Simulation summary

crystal; space group; case; lab value; functional; remark; result
Sr2ZrTaO6; P4/mmm; -; -; PBEsol; -; volume 13.5 Å^3/atom
In4GaAs2Sb3; R3m; biaxially strained by +3% in the (001) plane; -; PET-OMat-S (machine-learned potential); -; volume 34.1 Å^3/atom
wurtzite ZnO; P6_3mc; -; C33 210 GPa (wurtzite, single crystal), C44 42.5 GPa (hexagonal (6mm), single crystal), Poisson's ratio 0.357 (zincite, polycrystal, 298 K, 99% dense, ultrasonic interferometry), longitudinal speed of sound 6.33 km/s, transverse speed of sound 2.945 km/s (300 K), Debye temperature 414 K (calorimetric, T→0 limit from published cryogenic heat capacities); PBEsol; -; "C33 217.3 GPa; C44 35.25 GPa; Poisson's ratio (Hill) 0.377; v_L (polycrystal) 5.896 km/s; aggregate shear-wave velocity V_S 2.620 km/s; Debye temperature from elastic constants 386.7 K"
ordered Hf0.5Zr0.5N; P-6m2; -; -; r2SCAN; doubtful; ⟨v_F⟩ 4.749 10⁵ m/s
Hg3P2; Pn-3m; -; -; PBEsol; without LO-TO splitting; maximum zone-center phonon frequency (no LO-TO splitting) 223 1/cm
RuNbO4; I-4m2; -; -; MACE-MPA-0 (machine-learned potential); -; formation energy per atom -1.86 eV atom⁻¹
SiC3; R3m; biaxially strained by +0.75% in the (0001) plane; -; PBE0@PBE; -; calculated minimum direct band gap 4.902 eV
Ga3AlAs3Sb; Pm; -; -; PET-OMat-S (machine-learned potential); -; formation energy per atom -0.29 eV atom⁻¹